Au2 Bi1 Sr2 in P4/mbm by r2SCAN -> heat of formation -0.82 eV per atom
C16H4Cl4N4 in P-1 by LDA -> theoretical minimum direct band gap 1.543 eV
Co1 Ni1 Re6 in P-6m2, on the lattice of Cu6CoNi by r2SCAN -> mean nearest-neighbour distance 2.455 Å, average Re-site bond length (12 nearest neighbors) 2.533 Å
C7H5Br2NO2 in P-1, -1% uniaxial strain along [010] by r2SCAN+D3(BJ) -> theoretical minimum direct band gap 2.955 eV
Hf1 Sn1 Te4 in Cmc21 by rev-vdW-DF2 -> heat of formation -0.48 eV per atom
C4 Hf2 Si1 Zr1 in R3m, on the lattice of ZrNb2SiC4 by r2SCAN -> mean nearest-neighbour distance 2.203 Å, average Hf-site bond length (6 nearest neighbors) 2.260 Å
Br6 Cs1 Ru1 Tl1 in P4/nmm by PBEsol -> average DOS within approximately ±0.4 eV of the Fermi level 0.473 states/eV per atom, spin polarization near EF -69.74 %, highest spin moment of any atom 1.328 μB, energy relative to the F-43m ordering -8.118 meV per atom
Ag2GaAsSe4 in I-4 by r2SCAN -> direction-averaged hole mass mh (harmonic mean) 0.643 m_e, optical transition energy (median) 3.252 eV
Lu2O2Se in P-3m1 by HSEsol -> theoretical bandgap 2.91 eV
Cl6 Cs2 Rh1 Tl1 in Fm-3m by PBEsol -> c44 6.41 GPa, ν_VRH 0.306, aggregate compressional wave velocity VP 2.952 km/s, polycrystalline shear wave velocity 1.559 km/s, θD from the mean sound velocity 168.9 K
C6H14AgN4O12 in P-1, +2% biaxial strain in the (001) plane by LDA (remark: doubtful: the average over energy may be far from the value at the Fermi level itself, and can even change the other way) -> average DOS within approximately ±0.4 eV of the Fermi level 0.112 states/eV per atom
Cu4 Fe1 Hf1 in F-43m by PBEsol -> magnetization M 0.34 μ_B/atom
Ga5 In1 Se3 Te3 in Cm, at 0.5 GPa by HSEsol -> theoretical minimum direct band gap 1.521 eV
AlGa3Sn4Se4 in Pm by rVV10 -> average volume per atom 29.7 Å³/atom
Hf3 Se3 Te5 Zr1 in P3m1, at 2 GPa by rev-vdW-DF2 -> average volume per atom 26.4 Å³/atom
O5 Ta2 in C2/m, -1.2% uniaxial strain along [100] by DD-r2SCANH -> theoretical bandgap 5.71 eV; vs experiment: unstrained O5 Ta2 (Amm2): band gap = 4.0 eV (powder, diffuse reflectance)
C1 Se2 in Pa-3, at 0.5 GPa by rVV10 -> average volume per atom 27.7 Å³/atom
Sc4ZrO in C2/c by SevenNet-0 (machine-learned potential) -> heat of formation -1.00 eV per atom
B6 Ir21 Sn2 in Fm-3m by MGGAC -> theoretical bandgap 0.00 eV
Mn2 Sc1 Ti1 in P4/mmm by PBEsol -> theoretical bandgap 0.00 eV
Co1 Ga2 La1 in Cmcm by r2SCAN -> average DOS within approximately ±0.2 eV of the Fermi level 0.908 states/eV per atom
Ti1 W2 in Cmcm, on the lattice of W2Mo by PBEsol -> average DOS within approximately ±0.2 eV of the Fermi level 0.881 states/eV per atom
Cd2 Cu2 Pd1 in R-3m by WC -> average DOS within approximately ±0.2 eV of the Fermi level 0.315 states/eV per atom
Pb2 Se1 Te1 in Cm by LAK -> strong-absorption onset (α = 10 μm⁻¹) 1.698 eV, reflectance at 589 nm 50.41 %, n(589 nm) 5.367, optical extinction coefficient at a wavelength of 589 nm 1.660, n(193 nm) 0.721, optical extinction coefficient at a wavelength of 193 nm 1.871